Calculated properties

Calculations on In2GaAlAs4 in P3m1 with LDA yield a volume of 24.8 Å³ per atom.
With HSE, we obtain for hexagonal Cu3 Ir2 Pt1 in #187 (under biaxial strain of +1.5% in the (0001) plane) a volume of 13.7 Å³ per atom.
Measurements on Ti3Pt (Pm-3n) at ambient pressure find a volume of 15.91 Å³/atom (diffraction). With MEAM (force field), we obtain for Ti3Pt in Pm-3n (at 1.5 GPa) a volume of 16.3 Å³ per atom.
Calculations on Pt3Cd in Pm-3m (+1.6% biaxial strain in the (001) plane) with GGA-PBEsol yield a volume of 15.9 Å³ per atom.
Calculations on orthorhombic Mg4 S1 Se2 Te1 in #25 with r²SCAN yield a volume of 27.0 Å³ per atom.
In experiments on PbTiO3 (P4mm), the volume is 12.67 Å³/atom (158 K, diffraction). With rMS-RPBEl, we obtain for tetragonal PbTiO3 in P4mm a volume of 14.0 Å³ per atom.
With HSE06+D3(BJ), we obtain for orthorhombic Au3 F2 S1 in #71 (+1.6% axial strain in the [100] direction) a volume of 16.5 Å³ per atom.
Calculations on orthorhombic Ba1 Be1 Ca1 Sb2 in #36 (under biaxial strain of +0.8% in the (100) plane) with PET-OMat-S (machine-learned potential) yield a volume of 30.7 Å³ per atom.
With HSEsol, we obtain for orthorhombic Al3 Pd1 Ta1 Ti1 in #38 a volume of 15.3 Å³ per atom.
Calculations on rhombohedral Ag1 Al4 in #166 with OFR2 yield a volume of 16.0 Å³ per atom.
Calculations on Sc4RuAg3 in P4/mmm with r²SCAN+SOC yield a volume of 18.9 Å³ per atom.
With GFN1-xTB (tight binding), we obtain for orthorhombic Si5 Sn1 in #44 a volume of 23.3 Å³ per atom.